We ran DFT-r2SCAN on KCaH3 in Pnma and found that its formation energy is -0.5 eV per atom.
We ran DFT-PBE on the (10-10) face of breithauptite (nickel monoantimonide) in P63/mmc (spin-restricted) and found that its surface energy is 0.8 J/m².
We ran DFT-r2SCAN on sodium fluoride in P63/mmc and found that its volume is 12 Å³ per atom. In the lab, NaF (Fm-3m) shows a volume of 12.44 Å³/atom (303 K, diffraction).
We ran RPBE on the platinum (111) facet subjected to a strain of +1% and found that its lowest exchange energy with the second layer is 0.00 eV, its height of OH above the scaling line is 0.24 eV and its dissolution potential is 1.18 V.
When UGeTe in P21/m is calculated with DFT-r2SCAN, the volume is 26 Å³ per atom. When UGeTe (I4/mmm) is measured, the volume is 24.73 Å³/atom (diffraction).
We ran our DFT code (PBE-D3) on a silica zeolite of LAU topology with 4 Ge and silver sited at framework boron and found that its binding of CO is 89.9 kJ/mol, its binding of CO2 is 48.3 kJ/mol, its density is 2.74 g/cm³ and its largest sphere that passes is 2.5 Å.
When LiTaWO6 in R3 is calculated with r2SCAN+rVV10, the net magnetic moment is 0.0 μB per atom.
We ran DFT-HSE06 on Ba2SrBr6 in Immm and found that its calculated least direct gap is 5.73 eV.
When the (0001) face of BaIrBe2 in R-3m is calculated with DFT-r2SCAN, the surface energy is 0.6 J/m².
We ran DFT-PBE on the (211) face of Pt2Be in I4/mcm and found that its work function is 5.3 eV.
When a crystal of InP grown at anion share 0.6 and a temperature of 1000 °C, with magnesium doping of 10^18.4 per cm³ is calculated with VASP (PBEsol with hybrid band edges), the log10 of the holes per cm³ is 18.12, the acceptor level is 0.0331 eV, the log10 of the solubility per cm³ is 19.61 and the supersaturation is -0.270 eV.
We ran DFT-r2SCAN on TiNb in Pm-3m and found that its volume is 18 Å³ per atom.
We ran VASP (PBEsol) on a crystal of ZnTe grown at anion share 1 and a temperature of 600 °C, with lithium doping of 10^17.65 per cm³ and found that its log10 of the holes per cm³ is 18.46, its acceptor level is 0.0447 eV, its log10 of the solubility per cm³ is 20.29 and its supersaturation is -0.692 eV.
When a crystal of CuI grown at anion share 0.8 and a temperature of 200 °C, with selenium doping of 10^15 per cm³ is calculated with VASP (PBEsol with hybrid band edges), the log10 of the holes per cm³ is 18.71, the log10 of the compensating charge per cm³ is 16.37, the log10 of the solubility per cm³ is 15.37 and the supersaturation is -0.0173 eV.
We ran DFT-r2SCAN on Rb2CaHf8N12 in C2/m and found that its calculated band gap is 2.3 eV.
When NdTcSi in Pnma is calculated with DFT-r2SCAN, the formation energy is -0.5 eV per atom.
When Sr2Al2O5 in Ima2 (compare: mixture) is calculated with PBEsol against the same mixture, the energy in PBEsol above the mixture of its competing phases is 24 meV per atom.
When LiSiBO4 in I-4 is calculated with DFT-r2SCAN, the density is 2.77 g/cm³, the energy above competing phases is -8 meV/atom and the cohesive energy is 6.17 eV/atom.
When Zr2BCl2 in R-3m is calculated with rev-vdW-DF2, the formation energy is -1.5 eV per atom.
When Ti5Sn3C3 in R3m is calculated with DFT-r2SCAN, the volume is 15 Å³ per atom.
When LaYHf2Be5 in P-3m1 is calculated with DFT-r2SCAN, the net magnetic moment is 0.0 μB per atom.
When W deformed by −0.6% (glide) and +1% (normal) is calculated with PBE in a virtual crystal (remark: counted from the easy core), the energy of the hard core is 133 meV per b.
We ran VASP (PBE, initial state) on the +1% strained surface with F–Si(O)(O)–Si–CH3 dimers and found that its Si 2p shift of the left atom is 1.59 eV and its Si 2p shift of the right atom is -0.04 eV.
When the (213) face of epsilon-hafnium(II) hydride is calculated with DFT-r2SCAN, the work function is 3.4 eV.
When zircon-type dysprosium orthovanadate is calculated with DFT-r2SCAN, the volume is 13 Å³ per atom. In experiments on it, the volume is 13.42 Å³/atom (diffraction).
We ran DFT-r2SCAN on Ca2TeS in R-3m and found that its net magnetic moment is 0.0 μB per atom.
When ClV⁺ in 3C-SiC at (0, 0, +1)% strain, 6.48% ¹³C and 0.5% ²⁹Si is calculated with VASP (PBE) and PyCCE, the nuclear memories per centre is 0.781 and the Ramsey time T2* is 0.642 µs.
When CaNi in Pm-3m is calculated with DFT-r2SCAN, the formation energy is 0.1 eV per atom.
We ran optB86b-vdW on CuCdI3 in P3m1 and found that its volume is 32 Å³ per atom.
When the (121) face of Yb3SiO in Pnma is calculated with r2SCAN+rVV10, the surface energy is 1.3 J/m².
We ran DFT-r2SCAN on the (0001) surface of BaCuSb in P63/mmc and found that its surface energy is 0.8 J/m².
When BaSrScAlPo5 in Cmc21 is calculated with r2SCAN+rVV10, the density is 6.96 g/cm³, the energy above competing phases is 19 meV/atom and the cohesive energy is 3.90 eV/atom.